Within DFT-PBE, Cs6Cr2O5 (Cm) (-0.5% uniaxial strain along [100]) (remark: doubtful: the gap is so narrow that the bands may be crossed or inverted) is found to have a computed band gap Eg of 0.13 eV.
Within DFT-PBE, Tl2Y2S3O (Pm) is found to have a volume of 25.2 A^3/atom.
Within DFT (r2SCAN), As1 Li1 Se2 (C2/m, #12) (initial symmetry C2/m) (remark: doubtful: it includes the strain energy of another functional's geometry) is found to have a formation energy per atom of -0.62 eV atom⁻¹.
Within PET-OMAD-S (machine-learned potential), delta3-MoN (uniaxial strain ε = +3.6% along [0001]) is found to have a volume of 9.9 A^3/atom. As measured, unstrained MoN (P63mc) has a volume of 10.01 Å³/atom (diffraction).
Within PET-MAD-S 1.6 (machine-learned potential), Pt1 S2 Te2 Zr1 (Cm, #8) is found to have a lowest optical phonon frequency at Γ (imaginary shown as negative) of 53.44 1/cm.
Within PBE+D3(BJ), VSe2 (R-3m) (on the lattice of TaSe2) is found to have an average nearest-neighbor distance of 2.508 angstrom and a V-site bond length averaged over the 6 nearest neighbours of 2.508 angstrom.
Within DFT-PBEsol, C1 Ca3 Te1 (Pm-3m, #221) is found to have a lowest optical phonon frequency at Γ (imaginary shown as negative) of 74.21 1/cm.
B1 C2 Li2 (I4/mmm, #139) was studied in SevenNet-l3i5 (machine-learned potential), where its volume equals 8.6 A^3/atom.